* CoNRhSr2 (space group P4/mmm, tetragonal): GGA-PBEsol volume per atom 20.8 Å³/atom
* Lu4NO3 (space group Pm-3m, cubic): r²SCAN DOS within ~0.2 eV of EF 0.296 states/eV per atom, Hill shear modulus 107.3 GPa, Young's modulus E in the Hill approximation 266.0 GPa, single-crystal elastic constant C11 376.2 GPa, single-crystal elastic constant C12 67.38 GPa, single-crystal elastic constant C44 83.79 GPa
* YScTi4Co2 (space group Pm), at 10 GPa: PET-MAD-S 1.6 (machine-learned potential) volume per atom 16.2 Å³/atom
* L12 LaSn3 (space group Pm-3m, cubic): r²SCAN (remark: doubtful) DOS within ~0.2 eV of EF 0.560 states/eV per atom
* CuInSn (space group Fmm2, orthorhombic): LDA (remark: doubtful: it includes the strain energy of another functional's geometry) formation enthalpy 0.03 eV per atom
* MgCu2Zn3Si2 (space group P3m1): PET-OMat-S (machine-learned potential) (remark: without LO-TO splitting) highest Γ-point phonon frequency 325 1/cm
* AuF6GaNa2 (space group C2/m, monoclinic): GGA-PBEsol Hill shear modulus 14.76 GPa, Young's modulus E in the Hill approximation 38.80 GPa, polycrystalline Poisson's ratio ν (Hill average) 0.314, polycrystalline longitudinal sound velocity 3.352 km s⁻¹, isotropic aggregate VS 1.744 km s⁻¹
* AuCl3Mg (space group R-3, rhombohedral): r²SCAN+D3(BJ) (remark: doubtful: it includes the strain energy of another functional's geometry) formation enthalpy -1.31 eV per atom
* AgAl2LiSe8Sn2 (space group Imm2, orthorhombic), uniaxially strained by +1% along [001]: r²SCAN median of the optical transition energies 4.688 eV, E_strain 0.267 meV atom⁻¹, uniaxial stress σ (positive in tension) 0.382 GPa
* C2H7N3O2 (space group P-1, triclinic), at p = 2 GPa: PBEsol+D3 computed Eg 3.64 eV
* D022 TaPd3 (space group I4/mmm), at 20 GPa: PET-OMAD-S (machine-learned potential) volume per atom 13.9 Å³/atom [measured: TaPd3 (I4/mmm) at ambient pressure: volume 15.01 Å³/atom (diffraction)]
* NbSe6Sn2 (space group C2/m, monoclinic): rev-vdW-DF2 volume per atom 25.4 Å³/atom
* CaGe3Ni3O12Si (space group R-3, rhombohedral): MS1 net magnetic moment μ 0.00 μB per atom
* Ge6Pd6Ti (space group P6/mmm, hexagonal): PBEsol+SOC net magnetic moment μ 0.08 μB per atom
* HfNiGa (space group P-62m), +2% uniaxial strain along [0001]: SCAN DOS within ~0.2 eV of EF 0.352 states/eV per atom
* AuTa2 (space group I4/mmm, tetragonal): PET-OMat-S (machine-learned potential) formation enthalpy -0.08 eV per atom
* Al3Co2Fe7 (space group C2/m, monoclinic): HSE (remark: doubtful: it includes the strain energy of another functional's geometry) formation enthalpy -0.16 eV per atom
* SbSn3 (space group I-42d, tetragonal): HSE computed Eg 0.00 eV
* Ag6Ni (space group R-3m, rhombohedral): GGA-PBEsol DOS within ~0.2 eV of EF 0.382 states/eV per atom
* BiSb3SeTe5, nanosheet, ΔL/L0 = +4% along the in-plane direction orthogonal to a shortest lattice vector, other dimensions clamped: GGA-PBEsol (remark: doubtful) E_vac − E_CBM 4.65 eV
* Ti3Pd2PtIn3 (space group P-62m), +3.6% uniaxial strain along [0001]: r²SCAN volume per atom 17.8 Å³/atom
* MoTa4 (space group R-3m, rhombohedral): r²SCAN lattice parameter along the a axis 4.613 angstrom, unit-cell edge length c 14.22 angstrom, crystal density 15.58 g/cc, nearest-neighbor distance averaged over all atoms 2.779 angstrom
* GaSTeTl (space group P3m1, trigonal), biaxially strained by +3% in the (0001) plane: r²SCAN+D3(BJ) volume per atom 29.9 Å³/atom
* Au3Ba2P3 (space group Immm, orthorhombic): HSE formation enthalpy -0.61 eV per atom